First-principles data

[PBEsol] BaGe₂IrPt (I-4m2), point defect Irᵢ⁰, relative to the pure elements, supercell of 25 atoms: defect formation energy = 1.77 eV
[r2SCAN] AsBaCaCdP (Cmc2₁), (100) face, 8.7 Å thick layer: surface energy = 0.89 J/m²
[LDA] Cd₃HgS₂Se₂ (R3m), (11-20) face, 8.4 Å thick layer: ionization potential = 5.83 eV
[HISS] CaPtGa (P-6m2), (11-20) surface, 6.4 Å film: density of states within about 0.2 eV of the Fermi level = 0.446 states/eV per atom
[r2SCAN] NbO₆Sr₂V (C2/m), point defect Lu_Sr, 1 of 6 replaced: substitution energy = 0.07 eV
[r2SCAN0] CaSe₄Y₂ (P2/m), point defect As_Se (4-fold site), 1 of 16 replaced: calculated widest gap near the Fermi level = 1.955 eV, calculated gap between filled and empty levels = 1.955 eV, net spin moment of the cell = 1 μB, largest spin moment on one atom = 0.548 μB
[MACE-MPA-0 (machine-learned potential)] AgLiMn₂S₈Zr₂ (Imm2) (remark: not the ground state): transverse speed of sound in a polycrystal = 2.056 km/s, elastic Debye temperature = 250.5 K
[r2SCAN] BiSbAs2 (Pm): lattice constant a = 4.467 Å, lattice constant b = 4.122 Å, lattice constant c = 6.089 Å
[HSE06] Br₅CsSn₂ (Fmmm), point defect V_Sn⁰, 32-atom simulation cell (remark: doubtful): calculated widest gap near the Fermi level = 1.763 eV [experiment: undoped Br5CsSn2 (I4/mcm): band gap 3.3 eV (powder, diffuse reflectance)]
[PBEsol] S₄SnV (Imma): lowest optical phonon at the zone centre (negative if imaginary) = -138.2 cm⁻¹
[r2SCAN0] MgS₄Zn₃ (I-42m), point defect Be_Mg, 1 of 4 replaced: calculated widest gap near the Fermi level = 4.717 eV, calculated gap between filled and empty levels = 4.717 eV [experiment: Zn0.75Mg0.25S (alloy, P63mc): band gap 3.95 eV (film, 300 K, optical transmission)]
[AM05] C₂Hf₄N₃Ti (Immm), point defect Cl_C, 1 of 6 replaced (remark: doubtful: it includes the strain energy of another functional's geometry): substitution energy = 2.24 eV
[SG4] IrRhW₂ (P4/mmm) (remark: doubtful: it includes the strain energy of another functional's geometry): energy of formation = -0.23 eV per atom
[HSE06] FeNiZn₂ (P4mm): density of states within about 0.4 eV of the Fermi level = 0.281 states/eV per atom, spin polarisation near the Fermi level = -32.41 %, largest spin moment on one atom = 3.129 μB
[PET-OMat-S (machine-learned potential)] NiAs-type IrSb, point defect Ru_Ir, 1 of 24 replaced: substitution energy = 0.19 eV
[r2SCAN] Mn₃NaO₆ (C2/m), (010) face, 4.2 Å thick layer: mean distance to the nearest neighbour = 1.886 Å, distance between the film's outermost nuclei = 2.710 Å, shortest distance between two atoms = 1.791 Å